DFT results

According to DFT (r2SCAN), the Zn3PtSr2 (111) surface (space group Fmmm) (remark: on (111), C next to Sr and Zn, H to Pt) has a r2SCAN energy of CH4 fragments coadsorbed on neighboring sites of 0.05 eV.
At the DFT (r2SCAN) level, Fe2Th2Ge2N (space group C2/m) shows a site magnetic moment (max.) of 2.60 μ_B, a μ0M of 0.49 T, a magnitude of the spin polarization at the Fermi level of 51 % and an energy change from FM to the most stable non-FM ordering of 6 meV per magnetic atom.
At the DFT-LDA level, the CaHfB2O6 (2-1-16) surface (space group R-3) shows a surface energy σ of 1.00 J/m^2.
At the DFT (r2SCAN) level, the GaNi9Y2 (100) surface (space group Cmmm) shows a surface energy σ of 2.05 J/m^2.
At the hybrid DFT (HSE06) level, GaInAsP (space group R3m) shows a calculated minimum direct band gap of 0.71 eV.
At the DFT (r2SCAN) level, MnGa35N36 (space group Cm) shows a shear modulus G of 89 GPa and a modulus of elasticity of 231 GPa.
At the DFT (r2SCAN) level, Y5Si4 (space group Cmce) (remark: the magnetic order is undecided) shows a site magnetic moment (max.) of 0.09 μ_B, a μ0M of 0.03 T and a magnitude of the spin polarization at the Fermi level of 45 %.
According to the study of adsorption in HSE06 (starting from r²SCAN's structures), the (001) surface of Sc4N3 (space group C2/m) has an adsorption energy E_ads of H at the HSE06 level of -1.543 eV, an energy of adsorption of CO from the Heyd–Scuseria–Ernzerhof (HSE06) functional of -2.40 eV and a ΔE_ads(H) − ΔE_ads(CO) (HSE06) of 0.86 eV.
At the DFT (r2SCAN) level, CuGe12Si16Sb3 (space group P1) shows a B0 of 79 GPa.
According to DFT (r2SCAN), Hf3Zr3N (space group Fd-3m) has an atomic volume of 19.2 Å^3/atom.
At the BEEF-vdW level, SnPd6Hf (space group P4/mmm) shows an atomic volume of 16.7 Å^3/atom.
At the an optimally tuned hybrid (PBE-based) level, SnZn2SiP4 (space group I-4) shows a tuned fraction of short-range exact exchange of 22.7 % and a spread of the Wannier function used for tuning of 3.23 Å².
At the DFT (PBEsol) level, Hf6N5 (space group C2/m) shows a B0 of 250 GPa.
At the r²SCAN+rVV10 level, CuNi2Y6 (space group P-62m) (remark: with most of the surface rearranged) shows an area-weighted mean surface energy from the Wulff construction of 1.22 J/m^2, a dominant facet family's share of the equilibrium crystal shape (ECS) area of 35 %, a flatness of the minimum-surface-energy crystal shape of 1.05, a particle elongation (Gibbs–Wulff construction) of 1, a Wadell sphericity of the Wulff polyhedron of 0.97 and a nanoparticle formation energy (size 5 nm) of 0.073 eV/atom.
According to DD-r²SCANH with spin-orbit coupling, Al5CuS8 thiospinel has a difference between the lowest direct and fundamental band gaps (E_dir − Eg) in DD-r2SCANH of 0.02 eV.
At the r²SCANh level, Ga2Zn3CdAg2S8 (space group P1) shows a magnetic moment per atom of 0.00 μB/atom.
At the r²SCAN+rVV10 level, Ag2Ba3S4 (space group C2/m) shows a ΔEf of -1.67 eV/atom.
According to DFT (r2SCAN), the CuNiSb2 (10-10) surface (space group P-3m1) has a r2SCAN-calculated hydrogen adsorption energy ΔE_H of 0.001 eV.
According to DFT (r2SCAN), the TiZr2N (10-13) surface (space group P63/mmc) has a surface energy σ of 1.89 J/m^2.
According to DFT (r2SCAN), GaNiV (space group P4mm) has a shear modulus G of 66 GPa and a modulus of elasticity of 175 GPa.
According to DFT (r2SCAN), the CdKAsO4 (210) surface (space group Pnma) has a surface energy σ of 0.62 J/m^2.
At the G₀W₀@r²SCAN, before the exciton level, Ca5Si2N6 (space group C2/c) shows a calculated Eg (G0W0, no excitonic correction) of 3.78 eV.
At the DFT (r2SCAN) level, CaCu5-type Pt5Sr shows an atomic volume of 18.7 Å^3/atom. As measured, Pt5Sr (P6/mmm) has a volume of 18.35 Å³/atom (diffraction).
According to DFT (r2SCAN), Cu2GeSeS2 (space group Cc) has a calculated band-gap energy of 0.31 eV.
According to HSE06+D3, CaBi2S4 (space group R-3m) has a calculated minimum direct band gap of 1.71 eV, a calculated band gap with SOC of 0.95 eV, a volumetric mass density of 5.77 g cm⁻³ and an energy relative to competing phases of 51 meV/atom.
According to r²SCAN+rVV10, the Sn5Te6 (0001) surface (space group R-3m) has a surface energy σ of 0.17 J/m^2.
According to G₀W₀@r²SCAN (with r²SCAN's spin-orbit coupling added), HgBa2I6 (space group P21/c) has a calculated spin-orbit-corrected G0W0 minimum direct gap of 3.17 eV and a calculated difference between the direct and fundamental band gaps (G0W0+SOC) of 0.01 eV.
At the r²SCANh level, GaCd2CuTe4 (space group I-4) shows a calculated minimum direct band gap of 1.30 eV, a calculated band gap with SOC of 1.08 eV, a volumetric mass density of 5.83 g cm⁻³ and an energy relative to competing phases of 13 meV/atom.
At the DFT (r2SCAN) level, the point defect V_Hf^{0} in pyrochlore Hf2Y2O7 (space group Fd-3m) (Hf-rich limit) shows an E_form of 14.99 eV.
According to DFT (r2SCAN), Pt3Sc2Si2 (space group Pbam) has a magnetic moment per atom of 0.00 μB/atom.
At the DFT (r2SCAN) level, LaB2C (space group R-3m) shows an atomic volume of 13.0 Å^3/atom.
According to DFT (r2SCAN), Ru19Na5P12 (space group P-62m) has a B0 of 190 GPa.